Simulation summary

Within r²SCAN, In2Ge2O7 [Fd-3m] (+1% biaxial strain in the (110) plane) (remark: doubtful) is found to have a hole mass (harmonic mean over directions) of 1.859 m_e.
Within PBE0@PBE, Y2O3 [Pccn] is found to have a calculated band gap of 5.51 eV. Experiment gives Y2O3 (Ia-3) a band gap of 5.6 eV (approximate value).
Within revPBE+D3, GeO4Sn [P21/c] (ε_biax = +0.5% in the (001) plane) is found to have a hole mass (harmonic mean over directions) of 1.588 m_e.
Within GGA-PBEsol, GeI3Rb [Pm-3m] is found to have a formation energy of -0.95 eV/atom.
Within GFN1-xTB (tight binding), Ge2SiSn [P3m1] (under uniaxial strain of +2.4% in the [11-20] direction) is found to have a volume of 25.7 Å³/atom.
Ge2TiZr [Amm2] (under uniaxial strain of +1.5% in the [100] direction) was studied in SCAN, where its density of states within about 0.2 eV of the Fermi level equals 0.423 states/eV per atom.
Within WC, HfNb2O9Sr3 [Cmmm] (at 2 gigapascals) is found to have a density of states within about 0.4 eV of the Fermi level of 0.176 states/eV per atom.
ZrPt2NiSi4 [Pm] was studied in GGA-PBEsol, where its shortest distance from Zr to its first shell of neighbours equals 2.578 Å and its longest distance from Zr to its first shell of neighbours equals 2.982 Å.
L12 TiZn3 [Pm-3m] (under uniaxial strain of +2% in the [110] direction) was studied in GGA-PBEsol, where its volume equals 14.4 Å³/atom. When unstrained TiZn3 (Pm-3m) is measured, the volume is 15.20 Å³/atom (diffraction).
Al6As6GaP [Cm] was studied in r²SCAN, where its lattice constant a equals 13.24 Å, its lattice constant b equals 3.994 Å, its lattice constant c equals 11.97 Å, its density equals 3.755 g/cm³, its mean distance to the nearest neighbour equals 2.433 Å and its β of the conventional cell equals 95.75 °.
Within SevenNet-0+D3(BJ) (machine-learned potential), hexagonal GeO2 is found to have a formation energy of -1.70 eV/atom. Measurements on it find a formation enthalpy of -554.6 kJ/mol (at 298 K, by fluorine reaction calorimetry).
CsCl-type AuZn was studied in GGA-PBE, where its density of states within about 0.2 eV of the Fermi level equals 0.239 states/eV per atom and its mean Fermi velocity equals 14.73 10⁵ m/s.
BC3V6 [Amm2] was studied in GGA-PBEsol, where its formation energy equals -0.56 eV/atom.
TaZn2 [P63/mmc] (under biaxial strain of +2% in the (0001) plane, other dimensions fixed) was studied in PET-MAD-S 1.6 (machine-learned potential), where its energy relative to the unstrained cell equals 11.61 meV/atom and its mean in-plane stress, positive in tension equals 6.131 GPa.
Within LDA, Co4Al3Fe [P4/mmm] (P4/mmm order with 33% unlike pairs) is found to have a density of states within about 0.4 eV of the Fermi level of 0.587 states/eV per atom, a spin polarisation near the Fermi level of 0.13 % and a largest spin moment on one atom of 2.737 μB.
Within GGA-PBE, an atomically thin sheet of MoSe4Sn (uniaxial strain εyy = +2.4%, y in-plane and ⊥ shortest lattice vector) is found to have a transverse strain in the plane of -0.882 %.
Within rev-vdW-DF2, Ge3Se3SnTe [Pm] is found to have a lattice constant a of 4.476 Å, a lattice constant b of 4.035 Å, a lattice constant c of 11.34 Å, a density of 5.683 g/cm³, a mean distance to the nearest neighbour of 2.638 Å and a β of the conventional cell of 90.45 °.
Within GGA-PBE, MgSeSnTe [P4/mmm] is found to have a formation energy of -0.61 eV/atom.
Within GGA-PBEsol, MoO6W [P21] (under uniaxial strain of +2.25% in the [100] direction) (remark: doubtful: the cells may differ in a second way, such as a distortion that only some of them made, so their differences needn't come from the stated change) is found to have a hole mass (harmonic mean over directions) of 1.900 m_e and an energy relative to the unstrained cell of 1.926 meV/atom.
Within GGA-PBE, AsPTa2 [Imm2] (+1.5% [010]/[100] shear strain) is found to have a density of states within about 0.2 eV of the Fermi level of 0.139 states/eV per atom, an energy relative to the unstrained cell of 2.191 meV/atom and a shear stress of 2.797 GPa.
Cd5Te6Zn [P31m] was studied in Stillinger-Weber (force field), where its volume equals 33.0 Å³/atom.
Ge3Si5Ti8 [P2/m] (ε_biax = +1.5% in the (001) plane) was studied in PET-MAD-S 1.6 (machine-learned potential), where its energy relative to the unstrained cell equals 3.208 meV/atom and its mean in-plane stress, positive in tension equals 2.131 GPa.
Within GGA-PBE, MoNRu [I-4m2] is found to have a density of states within about 0.2 eV of the Fermi level of 0.818 states/eV per atom.
ClTl [Pm-3m] was studied in CHGNet 0.3.0 (machine-learned potential), where its volume equals 29.4 Å³/atom. In experiments on ClTl (Pm-3m), the volume is 29.68 Å³/atom (diffraction).